First-principles data

Formula & Symmetry & Case & experiment & Functional & Remark & Result \\
\hline
ordered InP0.5As0.5 & P3m1, #156 & - & - & PBEsol & without LO-TO splitting & highest zone-center phonon frequency 320 cm-1 \\
anatase-type ZrO2 & - & - & ZrO2 (monoclinic, P21/c): smallest direct gap = 5.3 eV (electron energy loss spectroscopy) & HSE06 & - & calculated smallest direct gap 5.799 eV \\
LuLiSTe & R-3m & - & - & PBE0-1/3 & - & calculated band gap 3.9 eV \\
TiVInC & P6_3mc, #186 & - & - & PET-OMat-S (machine-learned potential) & without LO-TO splitting & highest zone-center phonon frequency 653 cm-1 \\
zinc blende BeTe & - & under uniaxial strain of -1% in the [001] direction & - & r²SCAN & - & mean lattice thermal conductivity at 300 K 80.78 W/(m K); lattice thermal conductivity across the c axis at 300 K 81.47 W/(m K); lattice thermal conductivity along the c axis at 300 K 79.42 W/(m K); mean lattice thermal conductivity at 300 K with a single isotope of each element 163.7 W/(m K) \\
Ge3Si2C3 & Fmm2, #42 & - & - & vdW-DF2 & - & volume 15 Å³/atom \\
Ti4WNi3 & P4/mmm, #123 & - & - & PBEsol & - & bulk modulus 178 GPa \\
ordered Mg0.6Hg0.4Se0.6Te0.4 & Cm, #8 & - & - & PET-OMat-S (machine-learned potential) & - & formation energy -0.7 eV/atom \\